First-principles data

A Fe dopant on a Sn site in SnHfS2Se2 (P3m1) (on 1 of 4 sublattice sites) was studied in LDA, where its largest spin moment on one atom equals 1.784 μB.
A free-standing 2D crystal of rhombohedral germanium selenide (3-layer slab) was studied in rSCAN (remark: doubtful: the k-points may have missed a band edge, or a crossing of bands), where its ionization potential equals 3.63 eV. Experimentally, GeSe (orthorhombic (GeS-type, Pnma)) has an ionisation energy of 5.47 eV (photoemission).
P substituting for Se (site 1 of 3) in TaMoSe3Te (P3m1) (1 in 12) was studied in LDA, where its density of states within about 0.4 eV of the Fermi level equals 0.451 states/eV per atom.
Within HSE06, the (11-20) face of ordered Cd0.5Zn0.5S (R3m) (t_film = 3.9 Å) is found to have a theoretical smallest direct gap of 3.485 eV.
A neutral vacancy on the Fe sublattice (next to 8 Fe) in CoFe7 (Im-3m) (supercell size: 32 atoms) was studied in PBE, where its density of states within about 0.4 eV of the Fermi level equals 0.782 states/eV per atom, its spin polarisation near the Fermi level equals -7.32 %, its net spin moment of the cell equals 73.86 μB and its largest spin moment on one atom equals 2.683 μB.
Within MACE-MPA-0 (machine-learned potential), a Sn dopant on an Al site in Ge2SbAlTe5 (P3m1) (on 1 of 4 sublattice sites) (remark: doubtful: it includes the strain energy of another functional's geometry) is found to have a substitution energy of 0.34 eV.
wurtzite CdSe (P63mc) was studied in PBE0@PBE, where its theoretical widest gap near the Fermi level equals 2.245 eV and its theoretical gap between filled and empty levels equals 2.245 eV. When it is measured, the band gap is 1.7 eV (hexagonal).
The (010) face of ordered Hf0.5Ti0.5O2 (P21212) (t_film = 7.6 Å) was studied in RPBE, where its ionization potential equals 6.35 eV.
Sn2Si3CGe4 (Cm) was studied in PBE (remark: doubtful: it includes the strain energy of another functional's geometry), where its energy of mixing from Si5CGe4 and Sn5CGe4 in the Imm2 structure equals 56.84 meV/atom.
Within vdW-DF-C09, a sheet of NbMoS4 (Cm) (1 layer) is found to have a density of states within about 0.2 eV of the Fermi level of 0.504 states/eV per atom.
WMoSe2Te2 (P3m1) was studied in PBE+D3(BJ), where its lattice constant a equals 3.381 Å and its lattice constant c equals 13.19 Å.
Within r²SCAN, a slab cut parallel to the (110) plane of cadmium oxide (about 9 Å thick, with copper in place of the outermost cadmium) is found to have a net moment of 0.20 μB per atom.
Within SevenNet-l3i5 (machine-learned potential), Zn substituting for Ag in NiAg (R-3m) (1 in 16) is found to have a substitution energy of -0.99 eV.
Within LDA, the (100) face of CuCoSi2 (Pmn21) (t_film = 5.1 Å) is found to have a work function of 4.70 eV.
Co2FeTi (Fm-3m) was studied in r²SCAN (remark: doubtful), where its density of states within about 0.4 eV of the Fermi level equals 0.516 states/eV per atom and its spin polarisation near the Fermi level equals 26.71 %.
Within LDA, the (001) face of Au2Nb3 (I4/mmm) (t_film = 15.1 Å) (remark: doubtful: the k-mesh, or the interpolation on it, may be too coarse) is found to have a density of states within about 0.2 eV of the Fermi level of 0.783 states/eV per atom.